Task: estimate the r2SCAN result for Tb4FeGa12 (space group Im-3m) (remark: 4f moments left out).
Answer: largest atomic moment 2.36 μB, magnetisation 0.07 T, size of the spin polarisation at Fermi level 36 % and lead of parallel spins over the best other order 39 meV per magnetic atom

Task: estimate the r2SCAN result for tetragonal LiCa2FeN2 (space group P42/mnm, No. 136).
Answer: largest atomic moment 2.42 μB, magnetisation 0.00 T and lead of parallel spins over the best other order -1 meV per magnetic atom

Q: What does r²SCAN+U give for gamma-Ti3O5 (remark: the magnetic order is undecided)?
A: The largest atomic moment is 0.61 μB, the magnetisation is 0.27 T and the lead of parallel spins over the best other order is 1 meV per magnetic atom.

Experiment gives Fe1.5Co1.5Si (alloy, Fm-3m) a saturation moment per atom of 1.405 μB (1.8 K, SQUID magnetometry).
Q: What does r2SCAN give for rhombohedral Fe3Co3Si2 (space group R3m, No. 160)?
A: The largest atomic moment is 2.96 μB, the magnetisation is 1.48 T, the size of the spin polarisation at Fermi level is 100 % and the lead of parallel spins over the best other order is 87 meV per magnetic atom.

Q: What does r²SCAN+rVV10 give for monoclinic Cu(NH3)2(C2N3)2 (space group P21/c, No. 14) (remark: the magnetic order is undecided)?
A: The largest atomic moment is 0.67 μB, the magnetisation is 0.06 T and the lead of parallel spins over the best other order is 0.0 meV per magnetic atom.

Task: estimate the r²SCAN+U result for KV(HPO4)(PO4) (space group Pc) (remark: the magnetic order is undecided).
Answer: largest atomic moment 0.78 μB, magnetisation 0.07 T and lead of parallel spins over the best other order 0.0 meV per magnetic atom

Task: estimate the r²SCAN+U result for trigonal Li2MnTi3O8 (space group P31c, No. 159) (remark: the magnetic order is undecided).
Answer: largest atomic moment 4.19 μB, magnetisation 0.39 T and lead of parallel spins over the best other order 0.0 meV per magnetic atom

Q: What does r2SCAN give for orthorhombic CaGd2O4 (space group Pnma, No. 62)?
A: The largest atomic moment is 6.85 μB, the magnetisation is 0.00 T and the lead of parallel spins over the best other order is -4 meV per magnetic atom.

Task: estimate the r²SCAN+rVV10 result for Ho3TlS (space group Pnma) (remark: 4f moments left out; the magnetic order is undecided).
Answer: largest atomic moment 0.08 μB, magnetisation 0.07 T and size of the spin polarisation at Fermi level 8 %

Q: What does r2SCAN give for ZrFeCo (space group Imma)?
A: The largest atomic moment is 2.56 μB, the magnetisation is 0.75 T, the size of the spin polarisation at Fermi level is 13 % and the lead of parallel spins over the best other order is 36 meV per magnetic atom.

Q: What does r2SCAN give for orthorhombic Fe2Sc2Te5 (space group Cmc21, No. 36)?
A: The largest atomic moment is 3.21 μB, the magnetisation is 0.00 T, the size of the spin polarisation at Fermi level is 0.00 % and the lead of parallel spins over the best other order is -9 meV per magnetic atom.

Task: estimate the r²SCAN+rVV10 result for orthorhombic MnFe2B4 (space group Immm, No. 71).
Answer: largest atomic moment 2.39 μB, magnetisation 0.00 T, size of the spin polarisation at Fermi level 0.00 % and lead of parallel spins over the best other order -32 meV per magnetic atom

Task: estimate the r2SCAN result for tetragonal MnFe2Co (space group I4/mmm, No. 139).
Answer: largest atomic moment 3.55 μB, magnetisation 0.69 T, size of the spin polarisation at Fermi level 34 % and lead of parallel spins over the best other order -36 meV per magnetic atom

Task: estimate the r²SCAN+U result for orthorhombic Co3V2O8.
Answer: largest atomic moment 2.59 μB, magnetisation 0.73 T and lead of parallel spins over the best other order 2 meV per magnetic atom

Experiment gives Au2MnAl (Fm-3m) a saturation magnetisation of 0.406 T (0 K).
Task: estimate the r2SCAN result for cubic Au2MnAl (space group Fm-3m, No. 225).
Answer: largest atomic moment 4.10 μB, magnetisation 0.75 T, size of the spin polarisation at Fermi level 31 % and lead of parallel spins over the best other order 5 meV per magnetic atom

Q: What does r²SCAN+U give for triclinic Cu3ZnV4O14 (space group P1, No. 1)?
A: The largest atomic moment is 0.67 μB, the magnetisation is 0.04 T and the lead of parallel spins over the best other order is -10 meV per magnetic atom.

Q: What does r2SCAN give for La3CoZn (space group P21/m) (remark: the magnetic order is undecided)?
A: The largest atomic moment is 0.19 μB, the magnetisation is 0.06 T, the size of the spin polarisation at Fermi level is 2 % and the lead of parallel spins over the best other order is 1 meV per magnetic atom.

Task: estimate the r2SCAN result for tetragonal LaCoSiN (space group P4/nmm, No. 129).
Answer: largest atomic moment 0.53 μB, magnetisation 0.02 T, size of the spin polarisation at Fermi level 49 % and lead of parallel spins over the best other order 44 meV per magnetic atom

Task: estimate the r2SCAN result for orthorhombic Mn2Pt5Zn (space group Pbam, No. 55).
Answer: largest atomic moment 4.05 μB, magnetisation 0.88 T, size of the spin polarisation at Fermi level 19 % and lead of parallel spins over the best other order 15 meV per magnetic atom

Q: What does r2SCAN give for SrCuO2 (space group Cmcm)?
A: The largest atomic moment is 0.49 μB, the magnetisation is 0.00 T and the lead of parallel spins over the best other order is -88 meV per magnetic atom.

Q: What does r2SCAN give for V2SiO5 (space group I41/amd)?
A: The largest atomic moment is 1.43 μB, the magnetisation is 0.00 T and the lead of parallel spins over the best other order is -77 meV per magnetic atom.

Experiment gives Co2MnGe (Fm-3m) an ordered moment of 3.6 μB (L21, for Mn) and a saturation magnetisation of 1.307 T (bulk).
Task: estimate the r2SCAN result for full-Heusler Co2MnGe.
Answer: largest atomic moment 3.17 μB, magnetisation 1.27 T, size of the spin polarisation at Fermi level 80 % and lead of parallel spins over the best other order 150 meV per magnetic atom

Task: estimate the r2SCAN result for rhombohedral Ta2Fe3Be (space group R-3m, No. 166).
Answer: largest atomic moment 2.09 μB, magnetisation 0.00 T, size of the spin polarisation at Fermi level 0.00 % and lead of parallel spins over the best other order -27 meV per magnetic atom

Task: estimate the r2SCAN result for rhombohedral Cd3NpO6 (space group R-3, No. 148) (remark: the magnetic order is undecided).
Answer: largest atomic moment 1.04 μB, magnetisation 0.00 T and lead of parallel spins over the best other order 0.0 meV per magnetic atom